[r2SCAN0] chalcopyrite CuAlS2 (space group I-42d), W atom occupying an Al lattice site, on 1 of 8 sublattice sites: calculated electronic gap between occupied and empty levels = 2.143 eV, net spin magnetization integrated over the cell = 1 μB, highest spin magnetic moment among all atomic sites = 0.615 μB
[PBEsol] orthorhombic TiMo3 (space group Cmmm) (remark: doubtful: the average over energy may be far from the value at the Fermi level itself, and can even change the other way): density of states N(E) averaged over approximately E_F ± 0.4 eV = 0.856 states/eV per atom
[LDA] PtTe2 (space group P63mc), sheet, 1 layer (remark: doubtful: it includes the strain energy of another functional's geometry): formation energy per atom = -0.28 eV per atom
[r²SCAN] hexagonal LaRh6Si3Sb (space group P-6m2), neutral vacancy on the Si sublattice, 33-atom supercell: mean outward displacement of first-shell atoms from the defect site = -0.006 Å, largest atomic shift in the host crystal = 0.214 Å
[r²SCAN] BiF2Cl (space group Cmcm), (001) surface, 10.8 Å film: electron affinity (EA) = 4.28 eV
[HISS] rhombohedral La2IrAg (space group R-3m): ⟨v_F⟩ = 4.866 10⁵ m/s
[PBEsol] tetragonal FePd2Au (space group P4/mmm), (110) slab, film thickness 7.8 Å: density of states N(E) averaged over approximately E_F ± 0.2 eV = 0.740 states/eV per atom, spin polarization near the Fermi level = -61.28 %, highest spin magnetic moment among all atomic sites = 3.225 μB
[PET-OMAD-S (machine-learned potential)] tetragonal Tl2HgSnTe4 (space group I-42m): mean atomic volume = 31.1 Å³ per atom [lab value: volume 31.54 Å³/atom (175 K, diffraction)]
[PBEsol] CdSe (space group Fm-3m), Ta substituting for Cd, 1 in 27: substitution energy = 0.08 eV
[HSE06] α-Na2UO4, (100) slab, film thickness 11.4 Å: calculated lowest direct band-gap energy E_dir = 3.594 eV
[PBEsol+DMFT] Sr2NiCuSb2 (space group P-6m2), neutral Ni vacancy, 24-atom cell: largest local d moment surviving at long times in the paramagnet = 0.218 μB, maximum equal-time d-shell moment = 0.931 μB
[HSE06] tetragonal Ag2Cu (space group P4/nmm), (001) slab, film thickness 11.1 Å: density of states N(E) averaged over approximately E_F ± 0.2 eV = 0.252 states/eV per atom
[r²SCAN] tetragonal MgRh3In2 (space group P4/mmm), (110) slab, film thickness 9.0 Å: E_vac − E_F = 4.43 eV
[WC] YSi2 (space group P6/mmm), Ru substituting for Si, 1 in 16 (remark: doubtful: it includes the strain energy of another functional's geometry): substitution energy = -1.80 eV
[MS0] hexagonal Hf3Ta2Ga3 (space group P63/mcm), Ge atom occupying a Ga lattice site, on 1 of 12 sublattice sites: density of states N(E) averaged over approximately E_F ± 0.4 eV = 0.509 states/eV per atom
[SOGGA] monoclinic ZrSn3Se8 (space group P2/m), freestanding sheet, thickness of 2 layers: electron affinity (EA) = 5.73 eV